Ti$_3$VC$_4$ (Cmmm, No. 65) was studied in DFT (r2SCAN), where its plasma frequency equals 4.7 eV, its Fermi velocity v$_F$ (rms) equals 0.53 ×10⁶ m/s, its ω$_{log}$ equals 37 meV, its coupling-weighted RMS phonon energy equals 49 meV, its λ⟨ω²⟩ equals 1200 meV² and its phonon energy ħω where cumulative λ(ω) reaches λ/2 equals 34 meV.

Within DFT (r2SCAN), La$_5$Ru$_3$Al$_2$ (I2$_1$3, No. 199) is found to have a plasma frequency of 2.1 eV, a Fermi velocity v$_F$ (rms) of 0.26 ×10⁶ m/s, an ω$_{log}$ of 9.2 meV, a coupling-weighted RMS phonon energy of 12 meV, a λ⟨ω²⟩ of 96 meV² and a phonon energy ħω where cumulative λ(ω) reaches λ/2 of 8.8 meV.

La$_2$Ni$_2$GeAs (P$\bar{6}$m2, No. 187) was studied in DFT (r2SCAN), where its plasma frequency equals 2.9 eV, its Fermi velocity v$_F$ (rms) equals 0.38 ×10⁶ m/s, its DOS at E$_F$ summed over both spin channels equals 0.45 per eV per atom, its Eliashberg coupling constant λ equals 0.32, its electron–phonon transport coupling constant λ$_{tr}$ equals 0.33 and its λ$_{tr}$-weighted median phonon energy equals 14 meV.

PdAl2 (Fm-3m) was studied in DFT (r2SCAN), where its plasma frequency equals 8.5 eV, its Fermi velocity v$_F$ (rms) equals 1.14 ×10⁶ m/s, its DOS at E$_F$ summed over both spin channels equals 0.37 per eV per atom, its Eliashberg coupling constant λ equals 0.42, its electron–phonon transport coupling constant λ$_{tr}$ equals 0.41 and its λ$_{tr}$-weighted median phonon energy equals 17 meV.

Within DFT (r2SCAN), Y2CuAuAl6 (P4mm) is found to have a plasma frequency of 4.3 eV, a Fermi velocity v$_F$ (rms) of 0.74 ×10⁶ m/s, an ω$_{log}$ of 16 meV, a coupling-weighted RMS phonon energy of 23 meV, a λ⟨ω²⟩ of 130 meV² and a phonon energy ħω where cumulative λ(ω) reaches λ/2 of 15 meV.

MoRu$_7$ (P$\bar{6}$m2, No. 187) was studied in DFT (r2SCAN), where its plasma frequency equals 6.2 eV, its Fermi velocity v$_F$ (rms) equals 0.49 ×10⁶ m/s, its DOS at E$_F$ summed over both spin channels equals 0.84 per eV per atom, its Eliashberg coupling constant λ equals 0.54, its electron–phonon transport coupling constant λ$_{tr}$ equals 0.50 and its λ$_{tr}$-weighted median phonon energy equals 24 meV.

Within DFT (r2SCAN), ScGe2 (I41/amd) is found to have a ħω_p,a of 5.8 eV and a Drude plasma energy ħω_p in the c direction of 3.0 eV.

froodite (PdBi$_2$) was studied in PBEsol + spin-orbit coupling, where its plasma frequency equals 3.7 eV, its Fermi velocity v$_F$ (rms) equals 0.61 ×10⁶ m/s, its DOS at E$_F$ summed over both spin channels equals 0.36 per eV per atom, its Eliashberg coupling constant λ equals 0.51, its electron–phonon transport coupling constant λ$_{tr}$ equals 0.51 and its λ$_{tr}$-weighted median phonon energy equals 7.6 meV. Experiment gives it an electron–phonon coupling constant of 0.54 (alpha, monoclinic centrosymmetric, single crystal, by McMillan's formula, heat capacity with McMillan analysis).

Within DFT (r2SCAN), Ti$_2$Nb$_3$Ru (P6$_3$/mmc, No. 194) is found to have a plasma frequency of 3.1 eV, a Fermi velocity v$_F$ (rms) of 0.35 ×10⁶ m/s, a DOS at E$_F$ summed over both spin channels of 0.53 per eV per atom, an Eliashberg coupling constant λ of 0.37, an electron–phonon transport coupling constant λ$_{tr}$ of 0.41 and a λ$_{tr}$-weighted median phonon energy of 18 meV.

Within DFT (r2SCAN), CaYS$_2$ (R$\bar{3}$m, No. 166) is found to have a plasma frequency of 4.7 eV, a Fermi velocity v$_F$ (rms) of 0.75 ×10⁶ m/s, an ω$_{log}$ of 20 meV, a coupling-weighted RMS phonon energy of 23 meV, a λ⟨ω²⟩ of 170 meV² and a phonon energy ħω where cumulative λ(ω) reaches λ/2 of 19 meV.

Within DFT (r2SCAN), MgZn2-type ZrRe$_2$ is found to have a plasma frequency of 4.2 eV, a Fermi velocity v$_F$ (rms) of 0.40 ×10⁶ m/s, an ω$_{log}$ of 14 meV, a coupling-weighted RMS phonon energy of 15 meV, a λ⟨ω²⟩ of 230 meV² and a phonon energy ħω where cumulative λ(ω) reaches λ/2 of 14 meV.

Within DFT (r2SCAN), HoCoC$_2$ (Amm2, No. 38) is found to have a ħω_p,a of 2.4 eV, a plasma frequency along the b axis of 2.0 eV and a Drude plasma energy ħω_p in the c direction of 2.1 eV.

L12 Ni$_3$Sn (Pm$\bar{3}$m, No. 221) was studied in PBEsol + spin-orbit coupling, where its plasma frequency equals 1.7 eV, its Fermi velocity v$_F$ (rms) equals 0.13 ×10⁶ m/s, its ω$_{log}$ equals 15 meV, its coupling-weighted RMS phonon energy equals 18 meV, its λ⟨ω²⟩ equals 34 meV² and its phonon energy ħω where cumulative λ(ω) reaches λ/2 equals 17 meV.

Within PBEsol + spin-orbit coupling, YRu$_4$Sn$_6$ (I$\bar{4}$2m, No. 121) is found to have a ħω_p,a of 1.5 eV and a Drude plasma energy ħω_p in the c direction of 1.6 eV.

Within DFT (r2SCAN), Y$_4$Sb$_3$Te (Pmmm, No. 47) is found to have a plasma frequency of 3.5 eV, a Fermi velocity v$_F$ (rms) of 0.75 ×10⁶ m/s, a DOS at E$_F$ summed over both spin channels of 0.25 per eV per atom, an Eliashberg coupling constant λ of 0.17, an electron–phonon transport coupling constant λ$_{tr}$ of 0.22 and a λ$_{tr}$-weighted median phonon energy of 17 meV.

Within DFT (r2SCAN), Er$_2$Mg$_2$Ru (I4/mmm, No. 139) is found to have a plasma frequency of 4.7 eV, a Fermi velocity v$_F$ (rms) of 0.66 ×10⁶ m/s, an ω$_{log}$ of 15 meV, a coupling-weighted RMS phonon energy of 19 meV, a λ⟨ω²⟩ of 80 meV² and a phonon energy ħω where cumulative λ(ω) reaches λ/2 of 17 meV.

ZrRuSb (F-43m) was studied in DFT (r2SCAN), where its plasma frequency equals 4.1 eV, its Fermi velocity v$_F$ (rms) equals 0.33 ×10⁶ m/s, its ω$_{log}$ equals 15 meV, its coupling-weighted RMS phonon energy equals 17 meV, its λ⟨ω²⟩ equals 240 meV² and its phonon energy ħω where cumulative λ(ω) reaches λ/2 equals 17 meV.

LaAuAl3 (I4mm) was studied in PBEsol + spin-orbit coupling, where its plasma frequency equals 4.0 eV, its Fermi velocity v$_F$ (rms) equals 0.71 ×10⁶ m/s, its DOS at E$_F$ summed over both spin channels equals 0.24 per eV per atom, its Eliashberg coupling constant λ equals 0.20, its electron–phonon transport coupling constant λ$_{tr}$ equals 0.20 and its λ$_{tr}$-weighted median phonon energy equals 13 meV.

Within PBEsol + spin-orbit coupling, Zr6Bi2P (P-62m) is found to have a ħω_p,a of 1.8 eV and a Drude plasma energy ħω_p in the c direction of 2.8 eV.

Within DFT (r2SCAN), Pt$_2$RhSn (P4/mmm, No. 123) is found to have a ħω_p,a of 3.2 eV and a Drude plasma energy ħω_p in the c direction of 3.6 eV.

Within PBEsol + spin-orbit coupling, Mg$_2$RhAu (P4/mmm, No. 123) is found to have a ħω_p,a of 5.1 eV and a Drude plasma energy ħω_p in the c direction of 4.7 eV.

Zr$_4$C$_3$O (Cmmm, No. 65) was studied in DFT (r2SCAN), where its ħω_p,a equals 4.4 eV, its plasma frequency along the b axis equals 5.2 eV and its Drude plasma energy ħω_p in the c direction equals 5.0 eV.

Within DFT (r2SCAN), vanadium aluminium carbide (R3m, No. 160) is found to have a ħω_p,a of 4.9 eV and a Drude plasma energy ħω_p in the c direction of 2.2 eV.

LaMgZn2In (I-4m2) was studied in DFT (r2SCAN), where its plasma frequency equals 4.5 eV, its Fermi velocity v$_F$ (rms) equals 0.62 ×10⁶ m/s, its DOS at E$_F$ summed over both spin channels equals 0.46 per eV per atom, its Eliashberg coupling constant λ equals 0.36, its electron–phonon transport coupling constant λ$_{tr}$ equals 0.38 and its λ$_{tr}$-weighted median phonon energy equals 12 meV.